When CrMnSi2 (P21) is calculated with r2SCAN, at 300 K with vibrations, the mean atomic volume at T = 300 K (r²SCAN, lattice vibrations included) is 12.02 Å³ per atom.
We ran r2SCAN, at 300 K with vibrations on NdAlO3 (R-3c) and found that its mean atomic volume at T = 300 K (r²SCAN, lattice vibrations included) is 10.74 Å³ per atom. Measurements on it find a volume of 10.69 Å³/atom (diffraction).